zinc selenide (space group F-43m, cubic), at the lattice parameters of ZnS
functional: HSE06@PBE
calculated Eg^dir: 3.146 eV
experiment: unstrained ZnSe (wurtzite, P63mc): band gap 2.8 eV

rutile magnesium fluoride (space group P4₂/mnm, tetragonal), +3% biaxial strain parallel to (001)
functional: GGA-PBE
ε⊥ (normal to the (001) plane): -1.621 %

In3Ga2P5 (space group I-4m2), +1.2% uniaxial strain along [100]
functional: PET-MAD-S 1.6 (machine-learned potential)
elastic strain energy: 1.072 meV per atom
tension-positive uniaxial stress: 1.218 GPa

Ag1 Li2 Sb1 (space group Cmcm, orthorhombic)
functional: PBEsol+D3
volume: 18.8 Å³/atom
experiment: Ag1 Li2 Sb1 (F-43m): volume 17.83 Å³/atom (diffraction)

C2 Si1 W1 (space group P-4m2, tetragonal)
functional: GGA-PBEsol
density of states within about 0.2 eV of the Fermi energy: 0.676 states/eV per atom
average Fermi velocity: 4.081 10⁵ m/s

ordered Al₁.₅Ga₀.₅O₃ (space group R-3, rhombohedral)
functional: GGA-PBEsol
hole conductivity effective mass (directional harmonic mean): 1.843 m_e

ordered Cd₀.₅Hg₀.₅S (space group R3m, rhombohedral)
functional: Stillinger-Weber (force field)
incompressibility: 65 GPa

NaCl-type calcium selenide
functional: GGA-PBEsol
remark: without LO-TO splitting
maximum zone-center phonon frequency (no LO-TO splitting): 182 1/cm
experiment: highest zone-centre phonon 168 cm⁻¹ (single crystal, infrared reflection)